Computed values

FeAu$_{2}$Ni (P4/mmm, no. 123), in the unit cell of FePt$_{2}$Ni by PBEsol => net magnetic moment 0.93 μB per atom
elpasolite cesium sodium yttrium fluoride (Fm$\bar{3}$m, no. 225) by PBEsol (remark: without LO-TO splitting) => highest zone-center phonon frequency 471 cm⁻¹ [experiment: highest zone-centre phonon = 468 cm⁻¹]
Ru3Nb2N5 (R-3m) by PBE => volume 10.2 Å³ per atom
cesium chloride (Pm$\bar{3}$m, no. 221), -4.5% (110) biaxial strain, out-of-plane dimension fixed by PET-OMAD-S (machine-learned potential) (remark: without LO-TO splitting) => highest zone-center phonon frequency 136 cm⁻¹ [experiment: CsCl (Pm-3m): highest zone-centre phonon = 101 cm⁻¹ (film, far-infrared transmission)]
CoCuAl (F$\bar{4}$3m, no. 216) by PET-OMat-S (machine-learned potential) (remark: without LO-TO splitting) => highest zone-center phonon frequency 299 cm⁻¹
W$_{2}$IrPt (Pmm2, no. 25), uniaxial strain ε = +2% along [010] by PBEsol => density of states within about 0.2 eV of the Fermi level 0.490 states/eV per atom, mean Fermi velocity 5.416 10⁵ m/s, energy relative to the unstrained cell 10.32 meV/atom, uniaxial stress, positive in tension 11.11 GPa
Cu2O (Pn-3m), +2% uniaxial strain along [110] by MACE-MPA-0 (machine-learned potential) => energy relative to the unstrained cell 0.367 meV/atom, uniaxial stress, positive in tension 0.444 GPa
skutterudite rhodium triantimonide, (001)-plane biaxial strain: -2.4% by revTPSS => energy relative to the unstrained cell 20.21 meV/atom, mean in-plane stress, positive in tension -5.678 GPa
WReS4 (P-6m2) by r²SCAN+D3(BJ) => lattice constant a 3.200 Å, lattice constant c 12.16 Å, density 7.674 g/cm³, mean distance to the nearest neighbour 2.397 Å
V$_{3}$B$_{4}$ (Immm, no. 71), (010)-plane biaxial strain: +1% by LDA => density of states within about 0.2 eV of the Fermi level 0.417 states/eV per atom
ordered GaP$_{0.75}$As$_{0.25}$ (P$\bar{4}$m2, no. 115) by PBE => density 4.307 g/cm³, mean distance to the nearest neighbour 2.401 Å, lattice constant a 3.937 Å, lattice constant c 11.11 Å, mean distance from the Ga site to its 4 nearest neighbours 2.409 Å
WGeSi (I4mm, no. 107) by SevenNet-l3i5 (machine-learned potential) => elastic constant C44 108.8 GPa
Li$_{3}$Au$_{5}$ (P3m1, no. 156) by PET-OMat-S (machine-learned potential) => shear modulus (Hill average) 11.10 GPa, Young's modulus (Hill average) 31.50 GPa, elastic constant C11 82.99 GPa, elastic constant C12 70.71 GPa, elastic constant C13 46.63 GPa, elastic constant C33 93.27 GPa
Nb$_{2}$IrCo$_{5}$ (Amm2, no. 38) by LDA => volume 12.0 Å³ per atom
Li$_{2}$GeWO$_{6}$ (P4/m, no. 83) by revPBE => formation energy -1.84 eV per atom
Sc2GaY2N5 (I4/mmm) by PBEsol => volume 12.3 Å³ per atom
Fe$_{3}$Co$_{3}$Ni$_{4}$ (P4mm, no. 99), uniaxial strain ε = +1% along [001] by MEAM (force field) => volume 11.4 Å³ per atom
ordered AlSb$_{0.25}$As$_{0.75}$ (P$\bar{4}$3m, no. 215), +1.5% (001) biaxial strain, out-of-plane dimension fixed by r²SCAN => theoretical smallest direct gap 1.064 eV
RuRhAl2 (Fm-3m) by PBE => lowest optical phonon at the zone centre (negative if imaginary) 208.0 cm⁻¹
2H-MoS2 (P63/mmc), at 0.5 GPa by rev-vdW-DF2 (remark: doubtful) => lattice constant c 12.23 Å [experiment: MoS2 (hexagonal MoS2 type, P63/mmc) at ambient pressure: a = 3.16, c = 12.295 Å]
InAlO$_{3}$ (Pm$\bar{3}$m, no. 221) by r²SCAN => density of states within about 0.2 eV of the Fermi level 0.184 states/eV per atom
Ge$_{3}$Ta$_{5}$C$_{5}$Sn$_{3}$ (P3m1, no. 156), P = 4 GPa by rev-vdW-DF2 => change in volume -3.523 %
In3AlN2Sb2 (Cmm2), at 3 GPa by r²SCAN => volume 21.3 Å³ per atom
Ba$_{2}$ScNbO$_{6}$ (P4/mmm, no. 123) by PBEsol (remark: doubtful) => mean electron effective mass 0.43 electron masses